Calculated properties

| crystal | symmetry | system | experiment | theory | remark | result |
|---|---|---|---|---|---|---|
| Ta7Fe6 | R-3m | no spin | - | GGA-PBE | - | average volume per atom 14.5 Å3/atom |
| titanium vanadium germanide TiVGe2 | Pmmm | - | - | GGA-PBEsol | - | lattice parameter a 3.500 angstrom; lattice constant b 3.749 angstrom; unit-cell parameter c 4.502 angstrom; density 6.862 g/cm3; mean nearest-neighbour distance 2.564 angstrom; shortest Ge nearest-neighbour distance 2.564 angstrom |
| MoWO6 | P4mm | - | - | r²SCAN | - | lattice parameter a 5.296 angstrom; unit-cell parameter c 4.013 angstrom; density 5.545 g/cm3; mean nearest-neighbour distance 1.811 angstrom; shortest O nearest-neighbour distance 1.707 angstrom; longest O bond length in the first coordination shell 1.900 angstrom |
| niobium vanadium nitride NbVN2 | P-6m2 | - | - | vdW-DF-cx | - | near-Fermi-level density of states (DOS, window half-width ≈ 0.4 eV) 0.325 states/eV per atom |
| CuAl3 intermetallic | Cmmm | - | - | r²SCAN | - | near-Fermi-level density of states (DOS, window half-width ≈ 0.2 eV) 0.330 states/eV per atom; mean magnitude of the group velocity on the Fermi surface 11.52 10⁵ m/s |
| platinum silicide (PtSi) | P63mc | - | - | GGA-PBE | - | near-Fermi-level density of states (DOS, window half-width ≈ 0.2 eV) 0.319 states/eV per atom; mean magnitude of the group velocity on the Fermi surface 9.350 10⁵ m/s |
| tungsten carbide (WC) | P-6m2 | in the NbC lattice | unstrained WC (P-6m2): band gap 0 eV (a metal, no gap) | LDA | - | theoretical E_gap 0.00 eV |
| Zr2Al intermetallic | I4/mcm | -0.5% (001) biaxial strain | - | GGA-PBE | - | near-Fermi-level density of states (DOS, window half-width ≈ 0.2 eV) 1.103 states/eV per atom |
| chromium tungsten nitride CrWN2 | P3m1 | P3m1 configuration, 6% heteroatomic pairs | - | MACE-MPA-0 (machine-learned potential) | - | enthalpy of formation -0.35 eV atom⁻¹ |
| indium aluminum oxide InAlO3 | Pm-3m | - | - | LDA | - | average volume per atom 9.7 Å3/atom |
| TiSiSe2 | Pmm2 | - | - | LDA | - | enthalpy of formation -0.49 eV atom⁻¹ |
| L12 LaPb3 | - | -2% (001) biaxial strain | - | GGA-PBEsol | - | near-Fermi-level density of states (DOS, window half-width ≈ 0.2 eV) 0.635 states/eV per atom; average of the two in-plane principal stresses (tension taken as positive) -1.267 GPa |
| ScLuAl2O6 | I-42m | - | - | r²SCAN | - | average volume per atom 9.6 Å3/atom |
| nickel copper antimonide NiCu8Sb3 | I-4m2 | ε_[001] = +1%, uniaxial | - | GGA-PBEsol | - | lattice parameter a 3.811 angstrom; unit-cell parameter c 23.18 angstrom; density 9.200 g/cm3; mean nearest-neighbour distance 2.681 angstrom; shortest Sb nearest-neighbour distance 2.652 angstrom; longest Sb bond length in the first coordination shell 2.748 angstrom |
| Nb3CN2 | R32 | - | - | MACE-MPA-0 (machine-learned potential) | - | enthalpy of formation -0.73 eV atom⁻¹ |
| MnFePtNi5 intermetallic | Pmm2 | - | - | PET-OMat-S (machine-learned potential) | - | bulk modulus 171 GPa |
| ordered In0.5Ga0.5Te | P-6m2 | +1.6% (0001) biaxial strain | - | PET-OMAD-S+D3(BJ) (machine-learned potential) | - | strain energy Es 3.652 meV per atom; average of the two in-plane principal stresses (tension taken as positive) 1.154 GPa |
| CdZnSeTe | R3m | -2.4% biaxial strain in the (10-10) plane | - | Stillinger-Weber (force field) | - | lowest zone-center optical phonon frequency (negative if imaginary) 68.56 cm⁻¹ |
| scacchite (manganese(II) chloride) | - | - | - | HSE06 | not the ground state | theoretical E_gap 4.39 eV |
| Ga2AlP3 | Cc | +0.75% uniaxial strain along [001] | - | GFN1-xTB (tight binding) | - | strain energy Es 0.382 meV per atom; applied uniaxial stress (σ > 0 for tension) 0.755 GPa |
| Sb2Se2Te | - | free-standing 2D crystal, under an in-plane biaxial strain of +3% | - | HSE06@PBE | - | theoretical smallest direct gap 1.398 eV |
| manganese nickel fluoride MnNiF4 | Cmmm | -2% (001) biaxial strain | - | GGA-PBEsol | - | average volume per atom 11.5 Å3/atom |
| AlCu intermetallic | Pm-3m | - | AlCu (η, C2/m): density 5.31 g/cm³ | GGA-PBE | - | density 5.609 g/cm3; mean nearest-neighbour distance 2.592 angstrom; lattice parameter a 2.993 angstrom; shortest interatomic distance involving Cu 2.592 angstrom |
| ZrOS | P-4m2 | - | - | GGA-PBEsol | doubtful | harmonic mean of the directional hole effective masses 3.972 m₀ |
| indium gallium aluminum arsenide InGaAl5As7 | Cm | ε_[010] = -1%, uniaxial | - | GFN1-xTB (tight binding) | - | average volume per atom 22.4 Å3/atom |
| GeSiO4 | C2 | - | - | GGA-PBEsol | - | theoretical smallest direct gap 4.123 eV |
| gallium nitride Ga4N | Pm-3m | - | - | WC | - | near-Fermi-level density of states (DOS, window half-width ≈ 0.2 eV) 0.455 states/eV per atom |
| PZT 50/50 (Pb2ZrTiO6) | P4mm | -1% (001) biaxial strain | - | HSE06 | - | theoretical E_gap 2.96 eV |
| ordered WS1.25Se0.75 | Pm | under biaxial strain of +3% in the (001) plane, other dimensions fixed | - | r2SCAN+D3(BJ) | - | mean nearest-neighbour distance 2.455 angstrom; shortest Se nearest-neighbour distance 2.543 angstrom; longest Se bond length in the first coordination shell 2.555 angstrom |
| alpha′-Ag3In | Pm-3m | at a pressure of 15 GPa | Ag3In (Pm-3m) at ambient pressure: volume 17.79 Å³/atom (diffraction) | GGA-PBE | - | average volume per atom 16.7 Å3/atom |
| LiAg7 intermetallic | Fm-3m | [001], [110] shear strain component = +3% | - | LDA | - | strain energy Es 2.510 meV per atom; shear stress 1.832 GPa |
| Si | Pm-3m | - | Si (Fd-3m): volume 20.02 Å³/atom (diffraction) | PET-OMat-S (machine-learned potential) | - | average volume per atom 16.1 Å3/atom |